Calculated properties

formula; symmetry; system; functional; remark; result; observed
cubic Au1 Sb1 Ta6; Pm-3; -; DFT (PBE); doubtful; electronic density of states near the Fermi level (within about 0.4 eV) 1.099 states/eV per atom; -
trigonal As1 In3 Sb2; P-3m1; (10-10) facet, t_film = 7.1 Å; DFT (PBEsol); -; vacuum work function 4.22 eV; -
GaAlO3; Cm; -; PBE0; -; calculated VBM–CBM gap 5.55 eV; GaAlO3 (alloy, R-3c): band gap 6.45 eV (film, XPS energy-loss onset)
GeBi2Sb2Te7; P3m1; Ti substituting for Sb (site 2 of 2), 1 in 6; rev-vdW-DF2; -; "lattice parameter a 4.328 Å; lattice constant c 23.73 Å; mean dopant-site bond length (CN = 6) 2.871 Å; ΔV/V (per-atom volumes) -0.791 %"; -
SrAlSi; P-6m2; (11-20) surface, 6.4 Å film; r2SCAN meta-GGA; doubtful; electronic density of states near the Fermi level (within about 0.2 eV) 0.361 states/eV per atom; -
rhombohedral ordered PbS₀.₅Se₀.₅; R-3m; (11-20) facet, t_film = 4.2 Å; revPBE; -; electron affinity (EA) 2.98 eV; -
tetragonal S2 Sc2 Se1; I-4m2; -; r2SCAN meta-GGA; -; lowest q = 0 optical phonon frequency ν_opt (minus sign if imaginary) 61.14 1/cm; -
InAl2P3; Cmc21; (100) surface, 12.0 Å film; HSE06@PBE; -; calculated smallest direct gap 2.856 eV; -